vdW-DF2 gives rhombohedral BFO [R3c, #161] a volume of 13.6 Å³ per atom. Measurements on it find a volume of 12.40 Å³/atom (10 K, diffraction).
HSEsol predicts that AlOCl (aluminum oxide chloride) [Pmmn, #59] has a computed least direct gap of 7.56 eV.
PET-OMATPES (a learned potential that was trained on r2SCAN), at its own relaxed structure and not DFT's gives FeB-type titanium monoboride an energy of formation of -0.89 eV per atom. When TiB (Pnma) is measured, the formation enthalpy is -160 kJ/mol, or -0.829 eV/atom (298 K).
r2SCANh gives alpha-germanium monoselenide [Pnma, #62] a volume of 24.7 Å³ per atom. Experimentally, it has a volume of 22.57 Å³/atom (diffraction).
SCAN predicts that Os₂Sc [P6₃/mmc, #194] has an energy of formation of -0.53 eV per atom.
r2SCAN+D3 predicts that IrSe₂ (iridium diselenide) [Pnma, #62] has an energy of formation of -0.42 eV per atom.
HSEsol gives SnMn₃ [P6₃/mmc, #194] an isotropic shear modulus of 41.2 GPa, an isotropic Young's modulus of 104 GPa, an isotropic Poisson's ratio of 0.256, an elastic constant C11 of 123 GPa, an elastic constant C12 of 37.9 GPa and an elastic constant C13 of 47.5 GPa. Experimentally, SnMn3 (P63/mmc) has a C13 of 18.1 GPa (hexagonal kagome, antiferromagnetic, single crystal, 300 K, resonant ultrasound spectroscopy).
PBE gives orthoferrite YFeO₃ (remark: the highest of several in any direction) a LO phonon at Γ of 545 cm⁻¹.
CAM-B3LYP predicts that SnCs₂P₂Se₆ [P2₁/c, #14] (using the r2SCAN-rVV10 relaxed structure) has a computed band gap of 5.41 eV. In experiments on it, the band gap is 2.06 eV (monoclinic).
AM05 predicts that PbHfO3 [Pbam] has an isotropic shear modulus of 74.7 GPa, an isotropic Young's modulus of 188 GPa, an isotropic Poisson's ratio of 0.259, an elastic constant C11 of 191 GPa, an elastic constant C12 of 90.2 GPa and an elastic constant C13 of 58.3 GPa.
r2SCAN+D4 gives B2 YIr [Pm-3m] a volume of 19.8 Å³ per atom. Measurements on YIr (Pm-3m) find a volume of 19.65 Å³/atom (diffraction).
OFR2 predicts that orthorhombic heptachromium tricarbide has a lattice constant a of 4.476 Å, a lattice constant b of 6.848 Å and a lattice constant c of 12.010 Å. Measurements on it find a = 4.526, b = 7.01, c = 12.142 Å (diffraction, on the paper's own axes).
optB88-vdW gives Na2Ti2As2O [I4/mmm] a longitudinal speed of sound of 5.20 km/s, a transverse speed of sound of 2.79 km/s and a Debye temperature of 350 K.
LDA predicts that In₃Ru [P4₂/mnm, #136] has a longitudinal speed of sound of 4.56 km/s, a transverse speed of sound of 2.56 km/s and a Debye temperature of 303 K. When it is measured, the Debye temperature is 258 K (single crystal, calorimetric, specific heat).
r2SCAN+rVV10 gives Mn5Si3-type Zr₅Si₃ an energy of formation of -0.88 eV per atom. When Zr5Si3 (P63/mcm) is measured, the formation enthalpy is -0.7957 eV/atom (hexagonal).
r2SCAN+rVV10 gives TaFe2 [P63/mmc] a volume of 13.4 Å³ per atom.
DD-r2SCANH with spin-orbit coupling gives AgPdI₃O₉ [P1̄, #2] (r2SCAN-optimized structure) a computed least direct gap of 4.01 eV.
AM05 predicts that Pd (palladium) has an elastic constant C33 of 246 GPa, an elastic constant C44 of 75.7 GPa and an elastic constant C66 of 75.7 GPa. Experiment gives it a C44 of 72 GPa (fcc, 300 K).
r2SCAN with spin-orbit coupling gives scheelite-type calcium molybdate (r2SCAN-optimized structure) a computed least direct gap of 3.80 eV. When it is measured, the band gap is 3.79 eV (tetragonal scheelite, powder, UV-vis diffuse reflectance).
HSE06+D3 predicts that Pb₂NbO₈Se₂Cl [P2₁, #4] has a volume of 16.1 Å³ per atom. When it is measured, the volume is 16.40 Å³/atom (293 K, diffraction).
BEEF-vdW predicts that Pb₂Nb₂O₁₅Se₄ [C2/c, #15] has an energy of formation of -1.47 eV per atom.
r2SCAN+D3 predicts that rock-salt cadmium(II) oxide has a volume of 12.9 Å³ per atom. Experiment gives it a volume of 12.95 Å³/atom (diffraction).
r2SCANh gives AlLiSi₂O₆ [C2/c, #15] a volume of 9.7 Å³ per atom. When AlLiSi2O6 (C2/c) is measured, the volume is 9.74 Å³/atom (diffraction).
BLYP predicts that PdGa [P213] has an energy of formation of -0.52 eV per atom. Experiment gives it a formation enthalpy of -143.2 kJ/mol (powder, direct synthesis calorimetry).